{"compound": "rhombohedral Al1 As4 In4 P1(11-20) surface", "space_group": "R3m, No. 160", "system": "6.4 Å thick film", "method": "DFT (PBE)", "surface formation energy [J/m2]": 0.53}
{"compound": "monoclinic Al6 Mo1 Ti1(010) surface", "space_group": "C2/m, No. 12", "system": "5.7 Å thick film", "method": "DFT (PBE)", "mean nearest-neighbour distance [Å]": 2.664, "slab thickness between the outermost nuclei [Å]": 3.922, "shortest interatomic distance d_min [Å]": 2.583}
{"compound": "orthorhombic Ag1 Al1 F5 K1", "space_group": "Pmmm, No. 47", "method": "RPBE", "electron effective mass [m₀]": 0.68}
{"compound": "orthorhombic calcium plumbate (Ca2PbO4)", "space_group": "Pbam, No. 55", "method": "r2SCAN meta-GGA", "lattice parameter along the a axis [Å]": 5.853, "length of lattice vector b [Å]": 9.790, "lattice constant c [Å]": 3.398, "mass per unit volume [g/cm^3]": 5.993, "mean nearest-neighbour distance [Å]": 2.227, "shortest interatomic distance d_min [Å]": 2.129, "expt.": "a = 5.832, b = 9.766, c = 3.375 Å (diffraction, on the paper's own axes)"}
{"compound": "TiNbSi4", "space_group": "Amm2", "system": "(010) surface, 5.3 Å film", "method": "DFT (PBE)", "DOS near E_F (about ±0.2 eV) [states/eV per atom]": 0.650}
{"compound": "monoclinic Ba4 In1 Sc1 Se10 Y2", "space_group": "Cm, No. 8", "method": "r2SCAN meta-GGA", "volume per atom [Å³ per atom]": 29.9}
{"compound": "InGa2Sb3", "space_group": "Imm2", "system": "(010) surface, 20.2 Å film", "method": "PBE+D3(BJ)", "VBM depth below vacuum [eV]": 4.44}
{"compound": "rhombohedral Cd1 S1 Se1 Zn1", "space_group": "R3m, No. 160", "system": "neutral Cd vacancy (V(Cd)), 28-atom supercell, referenced to the pure elements", "method": "AM05", "remark": "doubtful: it includes the strain energy of another functional's geometry", "E_form [eV]": 3.57}
{"compound": "monoclinic Al2 As3 Ga1 In1 Sb1(010) surface", "space_group": "Cm, No. 8", "system": "6.2 Å thick film", "method": "DFT-LDA", "VBM depth below vacuum [eV]": 5.19}
{"compound": "monoclinic Mo1 Re1 S4", "space_group": "Cm, No. 8", "method": "PBE+D3(BJ)", "mean interlayer spacing ⟨d⟩ [Å]": 5.999}
{"compound": "copper (Cu)", "system": "(111) surface plane, 10.3 Å thick film", "method": "DFT (PBE)", "WF [eV]": 4.75, "expt.": "work function = 4.94 eV (fcc, single crystal, (111) face, photoemission)"}
{"compound": "rhombohedral Al5 Ga1 N6", "space_group": "R3, No. 146", "system": "Pb-for-Ga substitution (Pb(Ga)), 1 out of 4", "method": "DFT-LDA", "total spin magnetic moment of the cell [Bohr magnetons]": 0.926, "maximum atom-resolved spin moment [Bohr magnetons]": 0.167}
{"compound": "monoclinic Mo1 S4 W1", "space_group": "Cm, No. 8", "system": "two-dimensional crystal, 1-layer", "method": "PBE+D3(BJ)", "calculated band gap [eV]": 1.78, "expt.": "Mo1 S4 W1 (alloy, P63/mmc): optical gap = 1.87 eV (1 layer, reflectance contrast at room temperature)"}
{"compound": "tetragonal tritin tetroxide (Sn3O4)", "space_group": "P4_2/mbc, No. 135", "method": "DFT (PBEsol)", "mass per unit volume [g/cm^3]": 6.003, "mean nearest-neighbour distance [Å]": 2.092, "lattice parameter along the a axis [Å]": 8.621, "lattice constant c [Å]": 6.254, "mean separation ⟨d⟩ between tin and its 3 closest neighbors [Å]": 2.133}
{"compound": "trigonal Si5 Sn1(11-20) surface", "space_group": "P3m1, No. 156", "system": "slab thickness 8.0 Å, H-passivated", "method": "DFT (PBE)", "VBM depth below vacuum [eV]": 4.72}
{"compound": "B2Al2AsPSb2", "space_group": "R3m", "method": "DFT (PBEsol)", "remark": "doubtful: the cell and its end members may not have kept one structure", "enthalpy of mixing ΔH_mix from the R3m end members BAlAsSb and BAlPSb [meV atom⁻¹]": 2.322}